Q: What does r2SCAN+rVV10 give for Bi$_4$CuLa$_2$Ni (P-4m2, No. 115)?
A: The volume per atom is 26.1 Å3/atom.

Q: What does r2SCAN+rVV10 give for GaI$_3$In$_2$ (Immm, No. 71)?
A: The volume per atom is 38.5 Å3/atom.

Task: estimate the r2SCAN result for B$_4$LaMn$_4$ (P2/c, No. 13).
Answer: volume per atom 11.7 Å3/atom

Task: estimate the r2SCAN result for Ta12Sn3Sb (Pmmm).
Answer: volume per atom 18.5 Å3/atom

Task: estimate the r2SCAN result for ordered CaAu$_2$In$_{0.5}$Ga$_{1.5}$ (P-4m2, No. 115).
Answer: volume per atom 21.1 Å3/atom

Q: What does r2SCAN give for WZn$_6$ (Fm-3m, No. 225)?
A: The volume per atom is 15.8 Å3/atom.

Task: estimate the r2SCAN+rVV10 result for Cl$_5$In$_4$Li (I4/m, No. 87).
Answer: volume per atom 26.1 Å3/atom

Task: estimate the r2SCAN+rVV10 result for CCl$_2$GdSc (P3m1, No. 156).
Answer: volume per atom 20.2 Å3/atom

Q: What does r2SCAN give for Ag$_2$O$_7$Ta$_2$ (Fd-3m, No. 227)?
A: The volume per atom is 12.8 Å3/atom.

Q: What does r2SCAN give for GeLa$_4$Sb (P2$_1$/m, No. 11)?
A: The volume per atom is 33.1 Å3/atom.

Task: estimate the r2SCAN result for AlGa$_5$La$_{12}$ (Immm, No. 71).
Answer: volume per atom 31.8 Å3/atom

Q: What does r2SCAN give for Cu$_2$NiSc (I4/mmm, No. 139)?
A: The volume per atom is 13.2 Å3/atom.

Task: estimate the r2SCAN result for HfMgPt (Pnma, No. 62).
Answer: volume per atom 18.8 Å3/atom

Q: What does r2SCAN+rVV10 give for Rb2KTlCl4 (No. 10)?
A: The volume per atom is 33.1 Å3/atom.

Task: estimate the r2SCAN+rVV10 result for Ga$_2$HgI$_6$Li$_2$ (P-1, No. 2).
Answer: volume per atom 35.2 Å3/atom

Q: What does r2SCAN+rVV10 give for BaFTe (C2/m, No. 12)?
A: The volume per atom is 27.6 Å3/atom.

Q: What does r2SCAN+rVV10 give for Br$_7$In$_3$Se (P3m1, No. 156)?
A: The volume per atom is 29.7 Å3/atom.

Q: What does r2SCAN give for CaGa$_2$La (Fm-3m, No. 225)?
A: The volume per atom is 25.7 Å3/atom.

Task: estimate the r2SCAN+rVV10 result for C$_{26}$H$_{42}$Si$_2$ (P-1, No. 2).
Answer: volume per atom 9.0 Å3/atom

Task: estimate the r2SCAN result for K$_2$O$_4$SmY (P2/m, No. 10).
Answer: volume per atom 16.6 Å3/atom

Q: What does r2SCAN+rVV10 give for Cs$_3$Sb$_2$Y (Ibam, No. 72)?
A: The volume per atom is 49.3 Å3/atom.

Q: What does r2SCAN give for HoRh6Ge4 (P-6m2)?
A: The volume per atom is 15.3 Å3/atom.

Task: estimate the r2SCAN result for LaCu2GeSi (I4mm).
Answer: volume per atom 17.5 Å3/atom

Q: What does r2SCAN give for Ca2Ni2Ge3 (Cmcm)?
A: The volume per atom is 17.9 Å3/atom.

Task: estimate the r2SCAN result for CrPd$_6$Sb (P4/mmm, No. 123).
Answer: volume per atom 15.5 Å3/atom

Task: estimate the r2SCAN result for Ca4AuZn (P4/mmm).
Answer: volume per atom 29.8 Å3/atom

Q: What does r2SCAN give for La3In4Si (I4/mcm)?
A: The volume per atom is 28.5 Å3/atom.

When BaAg2Sn2 (I4/mmm) is measured, the volume is 26.26 Å³/atom (diffraction).
Task: estimate the r2SCAN result for BaAg2Sn2 (I4/mmm).
Answer: volume per atom 27.0 Å3/atom

Q: What does r2SCAN give for LaNa$_2$PaS$_4$ (P2/m, No. 10)?
A: The volume per atom is 24.4 Å3/atom.

Q: What does r2SCAN give for HgO$_6$Rb$_2$Se$_2$ (R-3m, No. 166)?
A: The volume per atom is 17.6 Å3/atom.

Task: estimate the r2SCAN result for SrNiUS4 (P21/m).
Answer: volume per atom 21.1 Å3/atom

Task: estimate the r2SCAN result for Al$_3$CoY$_{10}$ (P6$_3$/mmc, No. 194).
Answer: volume per atom 27.3 Å3/atom